DFT-r2SCAN predicts that lanthanum monotelluride [P-6m2] has a V/N of 34.9 Å3/atom. Experimentally, LaTe (Fm-3m) has a volume of 32.91 Å³/atom (diffraction).